{"formula": "nickel orthosilicate spinel", "case": "+3% (111) biaxial strain", "xc": "HSE06", "largest local spin magnetic moment μ_spin [Bohr magnetons]": 1.749, "strain energy [meV atom⁻¹]": 19.73, "average in-plane stress (σxx + σyy)/2 (tensile > 0) [GPa]": 10.98, "lab value": "unstrained Ni2SiO4 (Pnma): ordered moment = 2.08 μB (for Ni, 2 K, neutron powder diffraction)"}
{"formula": "SnGaCuSe4", "sg": "#82", "case": "at the lattice parameters of CuAlSnSe4", "xc": "r2SCAN", "lowest Γ-point phonon frequency excluding acoustic modes (imaginary reported as negative) [cm-1]": 68.37}
{"formula": "In2TlCsBr4", "sg": "#10", "xc": "PET-OMat-S (machine-learned potential)", "remark": "without LO-TO splitting", "highest phonon wavenumber at q = 0 (without LO–TO splitting) [cm-1]": 91}
{"formula": "AuLa2Si", "sg": "#47", "xc": "r2SCAN+SOC", "enthalpy of formation [eV/atom]": -0.73}
{"formula": "GaIr2Zr", "sg": "#139", "xc": "SevenNet-l3i5 (machine-learned potential)", "frequency of the highest optical mode at Γ in the computed cell [cm-1]": 244.9}
{"formula": "RhPSe", "sg": "P213", "xc": "PET-MAD-S 1.6 (machine-learned potential)", "lowest Γ-point phonon frequency excluding acoustic modes (imaginary reported as negative) [cm-1]": 135.1, "directionally averaged lattice thermal conductivity κL at 300 K [W m⁻¹ K⁻¹]": 36.56, "direction-averaged lattice contribution to the thermal conductivity at 300 K with every element isotopically pure [W m⁻¹ K⁻¹]": 38.34}
{"formula": "gadolinium indate", "sg": "#167", "xc": "r2SCAN", "average volume per atom [Å³ per atom]": 13.4, "lab value": "GdInO3 (P63cm): volume = 14.27 Å³/atom (273 K, diffraction)"}
{"formula": "YScZn6", "sg": "P4/mmm", "xc": "r2SCAN", "phonon-limited basal-plane resistivity at 300 K [μΩ·cm]": 16.77, "c-axis electron-phonon resistivity at 300 K [μΩ·cm]": 17.53, "electron-phonon coupling parameter": 0.415, "mean free path of electrons at 300 K [nm]": 8.107}